Calculated properties

crystal, symmetry, expt., theory, remark, average volume per atom [Å³/atom]
monoclinic Hg2ZnCd7S4Se6, "Cm, no. 8", -, Stillinger-Weber (force field), -, 26.1
wurtzite-stannite Cu2ZnSiS4, -, "volume 18.26 Å³/atom (296 K, diffraction)", DFT-r2SCAN, -, 17.9
orthorhombic SnPb3Se2Te2, "Fmm2, no. 42", -, SCAN+rVV10, -, 31.6
In3GaAl2P6, C222, -, DFT-PBEsol, -, 22.7
tetragonal RhZnBi4 intermetallic, "P4/mmm, no. 123", -, PET-OMat-S (machine-learned potential), -, 27.6
orthorhombic Fe5Ir7 intermetallic, "Cmmm, no. 65", -, DFT-HSE06, not the ground state; doubtful, 13.8
monoclinic Sr4Li4CuAg3O8, "Pm, no. 6", -, DFT-HSE06, -, 15.1
RhPd4, C2/m, -, DFT-r2SCAN, -, 14.7
monoclinic Mo4S2Te3Se3, "Pm, no. 6", -, SCAN+rVV10, -, 21.6
monoclinic Sr6S5Se, "C2/m, no. 12", -, DFT-r2SCAN, -, 28.2
tetragonal Lu2SnTe (lutetium tin telluride), "I-42d, no. 122", -, DFT-PBEsol, -, 38.2
tetragonal Rb2TiCl4Br2, "I4/mmm, no. 139", -, r2SCAN+D3(BJ), -, 28.4
cubic Ti4NiPt3Ge4 (titanium nickel platinum germanide), "P-43m, no. 215", -, DFT-r2SCAN, -, 16.9
monoclinic Cu2Pd8Pt intermetallic, "C2/m, no. 12", -, DFT-r2SCAN, -, 14.4
rhombohedral Sn2PtS6 (tin platinum sulfide), "R-3, no. 148", -, HSE06+D3, -, 22.0
triclinic BaAs2Te2Se6, "P-1, no. 2", -, PET-OMat-S (machine-learned potential), -, 33.3
hexagonal Y6AlTe2 (yttrium aluminum telluride), "P-62m, no. 189", -, DFT-PBEsol, -, 27.0
orthorhombic Ag2SnSeTe2, "Cmc2_1, no. 36", -, DFT-PBEsol, -, 30.5
orthorhombic MgSiPAs, "I2_12_12_1, no. 24", -, DFT-r2SCAN, -, 22.0
LaScCu2Ni2, P-3m1, -, BEEF-vdW, -, 18.0
InTe, R-3m, InTe (Fm-3m): volume 29.22 Å³/atom (diffraction), vdW-DF2, -, 41.6
triclinic Sn2Ge2SeTe3, "P-1, no. 2", -, DFT-PBEsol, -, 27.1
orthorhombic ScAgSnS3 (scandium silver tin sulfide), "Cmcm, no. 63", -, DFT-PBEsol, -, 21.5
MgCoO3, R-3, -, DFT-PBEsol, -, 9.3